DFT results

According to SevenNet-0 (machine-learned potential), Cu₃O₄ in Fd-3m has a volume of 10 Å^3/atom.

At the DFT-PBE level, Ti₆BGaSi in P-6 shows a volume of 15 Å^3/atom.

At the DFT (LDA) level, TiSSe in P3m1 shows a volume of 19 Å^3/atom.

According to rev-vdW-DF2, ScSbSe₂Te in R3m has a volume of 28 Å^3/atom.

According to PET-MAD-S 1.6 (machine-learned potential), TaNbN in P31m has a volume of 13 Å^3/atom.

When Mg3Sb2 (P-3m1) is measured, the volume is 26.18 Å³/atom (diffraction). According to PET-MAD-S 1.6 (machine-learned potential), Mg₃Sb₂ in C2/m has a volume of 26 Å^3/atom.

At the DFT-PBEsol level, ordered Zr₀.₅Ti₀.₅N in P-6m2 shows a volume of 11 Å^3/atom.

According to DFT-PBE, ordered AlAs₀.₇₅P₀.₂₅ in P-43m has a volume of 23 Å^3/atom.

At the DFT-PBEsol level, MgGeTe₃ in Pm shows a volume of 29 Å^3/atom.

In the lab, MgS (Fm-3m) shows a volume of 17.61 Å³/atom (diffraction). At the AM05 level, rock-salt MgS shows a volume of 17 Å^3/atom.

At the PBE+D3(BJ) level, BiSbS₂I₂ in Pmc2₁ shows a volume of 29 Å^3/atom.

According to DFT-r2SCAN, BAl₃Sb₂As₂ in Amm2 has a volume of 23 Å^3/atom.